Formula & Space group & System & measured & Theory & Remark & Result \\
\hline
Ca-Sc-Au compound CaScAu$_4$ & No. 123 & (101) facet, film 13.3 angstroms in thickness & - & GGA-PBEsol & - & surface energy σ 1.29 J/m² \\
barium niobium titanium oxide Ba$_3$NbTi$_2$O$_9$ & No. 164 & - & - & r²SCAN & - & average DOS within approximately ±0.4 eV of the Fermi level 0.208 states/eV per atom \\
tungsten ruthenium silicide WRu$_2$Si & No. 123 & (110) facet, film 6.0 angstroms in thickness & - & r²SCAN & - & average DOS within approximately ±0.2 eV of the Fermi level 0.677 states/eV per atom \\
CrPt3 & P63/mmc & - & CrPt3 (Pm-3m): net moment = 0.63 μB/atom (from the magnetisation, on an annealed alloy) & r²SCAN & - & magnetization M 0.69 μB/atom \\
potassium strontium rhodium hydride KSrRhH$_6$ & No. 216 & ruthenium-on-rhodium substitution, site fraction 1/8 & - & GGA-PBEsol & - & total spin magnetic moment of the cell 1 Bohr magnetons; largest atomic spin magnetic moment 0.566 Bohr magnetons \\
Fe-Co-Ni compound Fe$_5$Co$_4$Ni & No. 83 & - & - & MACE-MPA-0 (machine-learned potential) & - & average volume per atom 11.7 A^3/atom \\
cadmium zinc sulfide CdZnS$_2$ & No. 25 & neutral zinc vacancy (site 1 of 2), cell size N$_{atoms}$ = 24 & - & HSE & doubtful: the moment doesn't fit the electron count, so bands are partly filled on this k-mesh & calculated largest spacing between adjacent energy levels near the Fermi level 1.499 eV; calculated gap between the highest occupied and lowest unoccupied levels 0.000 eV; total spin magnetic moment of the cell 1 Bohr magnetons; largest atomic spin magnetic moment 0.288 Bohr magnetons \\
ScTiNi2 & P4/mmm & Pt substituting for Ni, 25% Pt & - & SCAN & - & average DOS within approximately ±0.4 eV of the Fermi level 0.801 states/eV per atom \\
Sn$_3$Si$_4$Ge$_7$ & No. 146 & antimony-on-germanium substitution (site 2 of 3), site fraction 1/14 & - & vdW-DF3-opt2 & doubtful: it includes the strain energy of another functional's geometry & substitution energy 0.60 eV \\
calcium yttrium arsenide CaY$_2$As$_2$ & No. 127 & (100) facet, film 11.6 angstroms in thickness & - & HLE17 & - & vacuum work function 3.94 eV \\
Ir-Co compound Ir$_4$Co & No. 87 & - & - & GGA-PBEsol & - & magnetization M 0.28 μB/atom \\
CaMgNiGe2 & I-4m2 & neutral O interstitial, 25-atom cell & - & r²SCAN & - & greatest distance moved by any host atom 0.415 Å \\
barium gold zinc silicide BaAuZn$_2$Si & No. 107 & cadmium-on-zinc substitution, site fraction 1/10 & - & r²SCAN & - & lattice constant a 4.444 Å; cell parameter along the c axis 11.00 Å; doped-site bond distance d$_{avg}$, averaged over the 4 nearest neighbours 2.751 Å; change in cell volume per atom 1.466 % \\
CsRbPdS2 & Imm2 & neutral Pd vacancy, 35-atom cell & - & GGA-PBEsol & - & total spin magnetic moment of the cell 2 Bohr magnetons; largest atomic spin magnetic moment 0.299 Bohr magnetons \\
Ir3PtGa4 & P4/mmm & - & - & MACE-MPA-0 (machine-learned potential) & without LO-TO splitting & highest Γ-point phonon frequency 216 cm^-1 \\
HgAuCu4Sb2S8 & Amm2 & - & - & HSE & - & calculated bandgap energy 0.00 eV \\
Ca6Si2O & P21/c & Hf substituting for Ca (site 1 of 3), 1 in 24 & - & r²SCAN & - & lattice constant a 6.678 Å; b-axis lattice constant 7.105 Å; cell parameter along the c axis 11.62 Å; mean dopant–nearest-neighbour distance 2.075 Å; change in cell volume per atom 1.242 % \\
GeSi3 & Pmmn & (100) surface, 9.7 Å film, hydrogen-capped & - & HSE & - & calculated bandgap energy 1.66 eV \\
Ge & P43212 & (100) surface, 11.9 Å film, hydrogen-capped & - & PET-OMat-S (machine-learned potential) & - & excess energy per unit surface area vs. the bulk and free H$_2$ molecules 0.324 J/m² \\
rock-salt CaO & Fm-3m & Sc substituting for Ca, 6.25% Sc & - & LDA & doubtful: the moment doesn't fit the electron count, so bands are partly filled on this k-mesh & total spin magnetic moment of the cell 0.748 Bohr magnetons; largest atomic spin magnetic moment 0.194 Bohr magnetons \\
Mg-Ti-Ni compound Mg$_3$TiNi$_4$ & No. 123 & silver-on-nickel substitution (9-fold site), site fraction 1/16 & - & r2SCAN-L & doubtful: it includes the strain energy of another functional's geometry & substitution energy 0.97 eV \\
Pb4Cd2S3Se3 & C2/m & (010) surface, 18.5 Å film & - & MS1 & - & calculated bandgap energy 0.70 eV \\
ZnCdSSe (100) & No. 31 & film 8.1 angstroms in thickness & - & PET-OMat-S (machine-learned potential) & - & surface energy σ 0.27 J/m² \\
ZnBa$_3$N$_2$O & No. 123 & phosphorus-on-nitrogen substitution, site fraction 1/8 & - & HLE17 & - & calculated largest spacing between adjacent energy levels near the Fermi level 1.491 eV; calculated gap between the highest occupied and lowest unoccupied levels 1.491 eV \\